Simulation summary

Within MACE-MPA-0 (machine-learned potential), LaGdCuO4 (I4mm) (-0.75% biaxial strain in the (001) plane) is found to have a mean atomic volume of 13.7 Å³ per atom. Within PET-OMAD-S (machine-learned potential), B2 cesium chloride is found to have a mean atomic volume of 33.5 Å³ per atom. When it is measured, the volume is 34.84 Å³/atom (diffraction). Within GGA-PBEsol, Na2CuF4 (P2_1/c) is found to have a mean atomic volume of 12.2 Å³ per atom. As measured, Na2CuF4 (P21/c) has a volume of 12.26 Å³/atom (diffraction). Within PET-OMat-S (machine-learned potential), rubidium tetrafluoroferrate(III) (P4/mmm) (+1% biaxial strain in the (001) plane) is found to have a mean atomic volume of 17.3 Å³ per atom. Experimentally, unstrained RbFeF4 (Pbcm) has a volume of 15.30 Å³/atom (diffraction). Within GGA-PBE, Cd5S4Se (R3m) (at 2 GPa) is found to have a mean atomic volume of 25.9 Å³ per atom. ordered Ca3AsCl1.5Br1.5 (P-4m2) was studied in GGA-PBEsol, where its mean atomic volume equals 27.6 Å³ per atom. TiTaW2 (P-3m1) (+2% uniaxial strain along [11-20]) was studied in LAK, where its mean atomic volume equals 17.1 Å³ per atom. VMoN2 (P-6m2) (-0.5% biaxial strain in the (0001) plane) was studied in GGA-PBEsol, where its mean atomic volume equals 9.1 Å³ per atom. Within PET-MAD-S 1.6 (machine-learned potential), MgSiPAs (R3m) is found to have a mean atomic volume of 22.6 Å³ per atom. Within GGA-PBE, nickeline (nickel arsenide) (P6_3/mmc) is found to have a mean atomic volume of 14.6 Å³ per atom. Experimentally, it has a volume of 14.07 Å³/atom (diffraction). Within SevenNet-l3i5 (machine-learned potential), K4CdP2 (R-3m) (+0.8% uniaxial strain along [11-20]) is found to have a mean atomic volume of 36.7 Å³ per atom. Within PBE+D3(BJ), WPBr (P-6m2) is found to have a mean atomic volume of 17.8 Å³ per atom. GaAlAsSb (R3m) was studied in GGA-PBE, where its mean atomic volume equals 26.7 Å³ per atom. nevskite (bismuth monoselenide) was studied in GFN1-xTB (tight binding), where its mean atomic volume equals 26.7 Å³ per atom. When BiSe (Fm-3m) is measured, the volume is 26.87 Å³/atom (diffraction). Within r²SCAN+rVV10, ordered Mg0.75Zn0.25O (Pm-3m) is found to have a mean atomic volume of 9.3 Å³ per atom. WSnO4 (Pnna) was studied in LDA, where its mean atomic volume equals 13.1 Å³ per atom. When it is measured, the volume is 13.65 Å³/atom (diffraction).